Within r²SCAN+rVV10, Rb3AgI4 [P-42_1c] is found to have a theoretical density of 4.53 g/cm^3, a decomposition energy ΔEd (compound minus competing phases) of 27 meV atom⁻¹ and a cohesive energy per atom of 2.77 eV/atom.
Within r2SCAN, Mn2Ir [Pnma] is found to have a volume of 13.9 Å³ per atom.
Within r2SCAN, BaMn2AsP [I4mm] is found to have a total magnetic moment per atom of 0.00 μ_B/atom.
Within r²SCAN+rVV10, BiCd2I7 [R-3] is found to have a ΔHf of -0.49 eV/atom.
Li2CrO3 [Immm] (double counting: following, kelvin: 600) was studied in PBEsol+DMFT at 600 K, where its magnetic-ion contribution to the states at the poorer edge of the DMFT gap (0 if there is no gap or a wide band sets it) equals 0.0 %.
Within PBE, YCu5S4 [C2/c] (without spin polarization) is found to have a calculated smallest direct band-gap energy Eg,dir of 1.20 eV.
Within r²SCAN+U, Rb2CoBr4 [P2_1/m] is found to have a volume of 36.0 Å³ per atom. As measured, Rb2CoBr4 (Pnma) has a volume of 35.06 Å³/atom (200 K, diffraction).
Within r2SCAN, BaSb2O6 [P-31m] is found to have a theoretical density of 5.54 g/cm^3 and a decomposition energy ΔEd (compound minus competing phases) of -156 meV atom⁻¹.